Calculations on Pb2SnTiO6 (Fm-3m) (+0.75% biaxial strain in the (001) plane) with DFT-r2SCAN yield a hole mass (harmonic mean over directions) of 0.550 m_e, an energy relative to the unstrained cell of 1.284 meV/atom and a mean in-plane stress, positive in tension of 2.390 GPa.
With DFT-r2SCAN, we obtain for Cr1 Mn1 W2 (Fm-3m, no. 225) (cell parameters taken from Nb2CrMn) a density of states within about 0.2 eV of the Fermi level of 0.766 states/eV per atom, a mean Fermi velocity of 3.666 10⁵ m/s, a spin polarisation near the Fermi level of 53.34 %, a shear modulus (Hill average) of 88.86 GPa, a Young's modulus (Hill average) of 229.8 GPa and an elastic constant C11 of 296.1 GPa.
Calculations on Fe8 Mn1 Pd4 Pt3 (P4mm, no. 99) with DFT-HSE06 yield a formation energy of -0.36 eV per atom.
With MACE-MPA-0 (machine-learned potential), we obtain for Ag1 Al1 Cu1 Pt1 (Pmmm, no. 47) a volume of 14.6 Å³ per atom.
With r²SCAN+SOC, we obtain for ordered TaW0.8Mo0.2 (P4/mmm, no. 123) (-1.5% uniaxial deformation along [110]) a density of states within about 0.2 eV of the Fermi level of 0.679 states/eV per atom.
Calculations on Cs2 H6 Si1 (Fm-3m, no. 225) (+2% uniaxial deformation along [001]) with DFT-HSE06 yield a volume of 17.4 Å³ per atom.
With DFT (LDA), we obtain for ZnP2 (zinc diphosphide) (R3m, no. 160) a volume of 15.1 Å³ per atom. In the lab, ZnP2 (P41212) shows a volume of 19.99 Å³/atom (diffraction).
With HSE06+BSE, we obtain for alpha-CF4 (C2/c) (at 0.5 GPa) a binding energy of the lowest direct exciton of 3.387 eV, an energy of the lowest bright exciton of 9.696 eV and a refractive index at 589 nm with excitons of 1.354.
With DFT-r2SCAN, we obtain for ReNi7 (P-6m2) a density of 11.32 g/cm³, a mean distance to the nearest neighbour of 2.485 Å, a lattice constant a of 4.979 Å, a lattice constant c of 4.080 Å and a mean distance from the Re site to its 12 nearest neighbours of 2.494 Å.
With DD-r²SCANH, we obtain for Br4 C4 S3 (P-1, no. 2) a computed band gap of 3.82 eV.
With DFT-PBEsol, we obtain for Fe2 Ga1 Ni12 Sn1 (I4/mmm, no. 139) a computed band gap of 0.00 eV.
Calculations on S1 Te7 V2 W2 (P3m1, no. 156) (+2% (0001) biaxial strain, out-of-plane dimension fixed) with TM (remark: doubtful) yield a net magnetic moment of 0.00 μB per atom.